SnSi2Ge3 [P3m1], point defect In_Sn, 1 in 4 by PBEsol -> lattice constant a 4.024 Å, lattice constant c 10.07 Å, mean distance from the doped site to its 4 nearest neighbours 2.566 Å, change in volume per atom -0.521 %
ZnWO4 [P2/c] by PBE -> lattice constant a 4.738 Å, lattice constant b 5.819 Å, lattice constant c 4.979 Å [experiment: a = 4.693, b = 5.721, c = 4.928 Å (diffraction, on the paper's own axes)]
MgAg3 [I4/mmm], point defect Cd_Mg, 1 in 8 by PBEsol -> lattice constant a 4.082 Å, lattice constant c 8.159 Å, mean distance from the doped site to its 12 nearest neighbours 2.901 Å, change in volume per atom 0.306 %
SnSi2 [I-4m2], As substituting for Si (next to 4 Si), 25% As by PBE -> lattice constant a 4.321 Å, lattice constant c 16.77 Å, mean distance from the doped site to its 4 nearest neighbours 2.474 Å, change in volume per atom 3.635 %
ordered W0.5Mo0.5SeTe [P3m1], point defect I_Te (next to 3 W), 1 in 8 by rev-vdW-DF2 -> lattice constant a 3.413 Å, lattice constant c 13.56 Å, mean distance from the doped site to its 3 nearest neighbours 2.777 Å, change in volume per atom -0.484 %
CdGeAs2 [Amm2], point defect Sb_Ge (site 2 of 2), 1 in 8 by PBE -> lattice constant a 8.538 Å, lattice constant b 8.463 Å, lattice constant c 12.12 Å, mean distance from the doped site to its 4 nearest neighbours 2.712 Å, change in volume per atom 1.890 %
ordered Hg0.5Mg0.5Se0.5Te0.5 [R3m], point defect In_Hg, 14.3% In by PBEsol -> lattice constant a 4.421 Å, lattice constant c 21.73 Å, mean distance from the doped site to its 4 nearest neighbours 2.760 Å, change in volume per atom 0.595 %
TaRu3 [Pm-3m], point defect Au_Ru, 1 in 24 by PBE -> lattice constant a 3.904 Å, mean distance from the doped site to its 12 nearest neighbours 2.800 Å, change in volume per atom 0.567 %
C2As2Te [P-3m1], point defect S_Te, 1 in 7 by r2SCAN+D3(BJ) -> lattice constant a 3.135 Å, lattice constant c 9.484 Å, mean distance from the doped site to its 2 nearest neighbours 2.428 Å, change in volume per atom -1.194 %
Si2CGe [P3m1], under +2% of biaxial strain in the (0001) plane (on the ordered crystal's own axes) by PBEsol -> lattice constant a 3.560 Å, lattice constant c 5.904 Å
covellite CuS [P63/mmc] by r2SCAN -> lattice constant a 3.770 Å, lattice constant c 16.33 Å [experiment: a = 3.802, c = 16.43 Å (covellite)]
SiO2 [P6322] by PBE -> lattice constant a 5.110 Å, lattice constant c 8.629 Å [experiment: a = 5.01 Å (β-tridymite (intermediate))]
Mg2CdSnO4 [Pm] by rev-vdW-DF2 -> lattice constant a 3.501 Å, lattice constant b 4.037 Å, lattice constant c 7.398 Å
SiC [R-3m] by LDA -> lattice constant a 3.057 Å, lattice constant c 15.86 Å, density 3.112 g/cm³, mean distance to the nearest neighbour 1.738 Å, shortest distance between two atoms 1.589 Å [experiment: SiC (phase not stated): density = 3.21 g/cm³ (pore-free)]
B3 ZnO, point defect Cl_O, 25% Cl by PBEsol -> lattice constant a 4.823 Å, mean distance from the doped site to its 4 nearest neighbours 2.463 Å, change in volume per atom 18.98 %
ordered CdS0.5Se0.5 [R3m], under -3% of biaxial strain in the (0001) plane ({111} on the underlying cubic axes) by PBEsol -> lattice constant a 4.086 Å, lattice constant c 21.13 Å
In3Al2NAs4 [Cm], point defect Ga_Al (site 2 of 2), 1 in 6 by PBEsol -> lattice constant a 6.980 Å, lattice constant b 4.027 Å, lattice constant c 16.76 Å, mean distance from the doped site to its 4 nearest neighbours 2.456 Å, change in volume per atom -0.032 %
B2NP [R3m] by PBEsol -> lattice constant a 2.893 Å, lattice constant c 14.41 Å, density 3.175 g/cm³, mean distance to the nearest neighbour 1.684 Å, shortest distance between two atoms 1.575 Å
PbSn2O3 [P21/m] by PBEsol -> lattice constant a 6.216 Å, lattice constant b 3.907 Å, lattice constant c 9.038 Å, density 7.492 g/cm³, mean distance to the nearest neighbour 2.199 Å, β of the conventional cell 95.77 °
SrBiO2Br [Cmcm] by PBE -> lattice constant a 5.856 Å, lattice constant b 13.20 Å, lattice constant c 5.734 Å, density 6.123 g/cm³, mean distance to the nearest neighbour 2.525 Å, mean distance from Br to its 20 nearest neighbours 3.812 Å [experiment: a = 5.768, b = 12.825, c = 5.646 Å (diffraction, on the paper's own axes)]
TaWN2 [Pmm2], point defect C_N (next to 2 Ta and 4 W), 8.33% C by r2SCAN -> lattice constant a 2.872 Å, lattice constant b 8.714 Å, lattice constant c 5.028 Å, mean distance from the doped site to its 6 nearest neighbours 2.192 Å, change in volume per atom 0.209 %
LaYO3 [P3m1] by PBEsol -> lattice constant a 3.779 Å, lattice constant c 5.913 Å, density 6.263 g/cm³, mean distance to the nearest neighbour 2.305 Å, shortest distance between two atoms 2.196 Å
LaB4C2 [Amm2], point defect S_C, 1 in 8 by PBE -> lattice constant a 3.935 Å, lattice constant b 6.976 Å, lattice constant c 5.741 Å, mean distance from the doped site to its 4 nearest neighbours 2.583 Å, change in volume per atom 13.41 %
Pt3PdSi4 [Pm], point defect Zn_Pt (site 2 of 3), 1 in 12 by PBEsol -> lattice constant a 5.552 Å, lattice constant b 3.586 Å, lattice constant c 5.953 Å, mean distance from the doped site to its 10 nearest neighbours 2.656 Å, change in volume per atom 0.062 %
NaBi, (110) film, about 14 Å thick ({100} on the underlying cubic axes) by PBEsol -> lattice constant a 4.806 Å, lattice constant b 4.809 Å, mean distance to the nearest neighbour 3.265 Å, height between the outermost atoms 12.50 Å
PbFI, point defect Au_Pb in a sheet, under +1.5% of biaxial strain in its plane, 1 in 8 by PBE -> lattice constant a 4.279 Å, height between the outermost atoms 6.430 Å, mean distance from the doped site to its 4 nearest neighbours 2.804 Å, change in area per atom 0.000 %
C [I41/amd], point defect N_C, under -1% of biaxial strain in the (001) plane, 1 in 32 by PBEsol -> lattice constant a 2.490 Å, lattice constant c 3.581 Å, mean distance from the doped site to its 4 nearest neighbours 1.574 Å, change in volume per atom 0.415 %
Ge2Sb2Se5 [P-3m1] by rev-vdW-DF2 -> lattice constant a 4.027 Å, lattice constant c 16.12 Å, density 5.749 g/cm³, mean distance to the nearest neighbour 2.812 Å, mean spacing of the layers 16.12 Å
tetragonal WO3 [P4/nmm], point defect Ta_W, under -1% of biaxial strain in the (001) plane, 1 in 8 by PBEsol -> lattice constant a 5.284 Å, lattice constant c 3.967 Å, mean distance from the doped site to its 5 nearest neighbours 1.916 Å, change in volume per atom 0.254 %
GeSiN2O [P21], point defect S_N (next to 2 Ge and 1 Si), 25% S by PBEsol -> lattice constant a 5.460 Å, lattice constant b 5.060 Å, lattice constant c 5.856 Å, mean distance from the doped site to its 3 nearest neighbours 2.310 Å, change in volume per atom 16.00 %
CuAu-ordered Ga2AsSb [P-4m2], Be substituting for Ga, 1 in 16 by PBEsol -> lattice constant a 4.143 Å, lattice constant c 5.876 Å, mean distance from the doped site to its 4 nearest neighbours 2.361 Å, change in volume per atom -2.094 %
BiSb3S2Te4 [P1] by LDA -> lattice constant a 4.148 Å, lattice constant b 7.163 Å, lattice constant c 9.975 Å